DFT results

(001) trirutile iron tellurate surface, d_slab = 17.9 Å by PBE (remark: not the ground state) -> net moment 0.89 μB per atom
monoclinic SrSnO2 in P2_1/c by PBEsol -> volume 16.9 Å³ per atom
L12 Ni3Pd in Pm-3m by LDA -> net moment 0.60 μB per atom [measured: Ni0.75Pd0.25 (alloy, Fm-3m): saturation moment per atom = 0.59 μB]
HfTiO4 in P2/c, (001) surface, 7.6 Å film by WC -> ionization potential 5.90 eV